Computed values

DFT-LDA run on Mg4ZnCdO6 (C2/m) finished: volume per atom = 9.7 Å^3/atom
r2SCAN+D3(BJ) run on TiPt2S3Se3 (P3m1), (0001)-plane biaxial strain: -3% finished: volume per atom = 20.1 Å^3/atom
hybrid DFT (HSE06) run on InAl3AsSb3 (Cm) finished: volume per atom = 28.9 Å^3/atom
HSE06+D3 run on lithium iodide (P-3m1) finished: volume per atom = 32.5 Å^3/atom; vs measured: LiI (Fm-3m): volume = 27.00 Å³/atom (diffraction)
DFT-LDA run on Zn3SeS2 (Cc) finished: volume per atom = 19.7 Å^3/atom
MACE-MPA-0 (machine-learned potential) run on GaAl2P3 (Imm2) finished: volume per atom = 20.8 Å^3/atom
hybrid DFT (HSE06) run on NbNi5 (F-43m), under 4 GPa pressure finished: volume per atom = 11.3 Å^3/atom
DFT (PBEsol) run on Cd3BeSeTe3 (Pmm2) finished: volume per atom = 29.3 Å^3/atom
DFT (PBEsol) run on Ge2Si5C (Amm2) finished: volume per atom = 18.0 Å^3/atom
DFT-LDA run on Co2ZnSi (Cmmm) finished: volume per atom = 10.5 Å^3/atom
PET-MAD-S 1.6+D3(BJ) (machine-learned potential) run on HfTi3Si2C6 (P3m1) finished: volume per atom = 12.4 Å^3/atom
hybrid DFT (HSE06) run on Zr3Ni (P4/mmm) finished: volume per atom = 19.5 Å^3/atom
N12 run on Ga3P2Sb (I-4m2) finished: volume per atom = 22.4 Å^3/atom
PBEsol+D3(BJ) run on As2Se3 (C2/m), -1% uniaxial strain along [010] finished: volume per atom = 21.6 Å^3/atom; vs measured: unstrained As2Se3 (C2/m): volume = 23.13 Å³/atom (diffraction)
SevenNet-l3i5 (machine-learned potential) run on MgBeSi2As4 (I-4) finished: volume per atom = 21.6 Å^3/atom
DFT (r2SCAN) run on Mg2SiO4 (P-3m1), +1.5% biaxial strain in the (0001) plane finished: volume per atom = 10.6 Å^3/atom; vs measured: unstrained Mg2SiO4 (Pnma): volume = 10.34 Å³/atom (diffraction)
DFT (PBEsol) run on W3VC4 (Amm2) finished: volume per atom = 10.0 Å^3/atom
DFT (r2SCAN) run on MgY2Zn (P4/mmm) finished: volume per atom = 25.2 Å^3/atom
WC run on magnesium germanium nitride (I-42d) finished: volume per atom = 12.1 Å^3/atom
BLYP run on Sc2SnSe4 (C2/m) finished: volume per atom = 28.6 Å^3/atom
rMS-RPBEl run on LiRhS2 (P-3m1) finished: volume per atom = 16.0 Å^3/atom
r2SCAN-L run on MgScTi (P4/nmm) finished: volume per atom = 20.8 Å^3/atom
rev-vdW-DF2 run on Sr2CuSn3 (Cm) finished: volume per atom = 28.6 Å^3/atom
DFT (PBEsol) run on K2MgZnAu2Se4 (C222) finished: volume per atom = 26.0 Å^3/atom